Computed values

PBEsol run on In2Ga2AlAs5 [Cm, No. 8], Hg-on-In substitution (Hg_In) (site 1 of 2), 1/6 substitution finished: substitution energy E_sub = 1.0 eV
PBEsol run on InGaAl2Se6 [P1, No. 1] finished: cell parameter a = 3.836 Å, unit-cell parameter b = 6.135 Å, lattice constant c = 10.97 Å
SevenNet-l3i5 (machine-learned potential) run on MgCrO4 [Cmcm, No. 63] finished: volume = 13 Å3/atom; vs lab value: volume 11.78 Å³/atom (diffraction)
PBEsol run on MgCu2-type ZrV2, Sc-on-Zr substitution (Sc_Zr), 1/8 substitution finished: substitution energy E_sub = 0.7 eV
PBE run on Ti2WMoSi4 [Pmm2, No. 25], Ge-on-Si substitution (Ge_Si) (next to 1 Mo, 6 Si, 4 Ti and 1 W), (001) biaxial strain ε∥ = +1.5% (ordered-cell indexing), 12.5% Ge finished: mean density of states in a window of roughly ±0.4 eV centred on EF = 0.441 states/eV per atom
PBEsol run on MgZnSSe [P3m1, No. 156] finished: volume = 22 Å3/atom
LDA run on ordered Hf0.5Zr0.5O2(1 1 0) slab [I41/a, No. 88], 7.1 Å thick layer finished: electron affinity χ = 2.6 eV
PBEsol run on AuAg2(0001) slab [P-3m1, No. 164], 21.7 Å thick layer finished: work function = 4.7 eV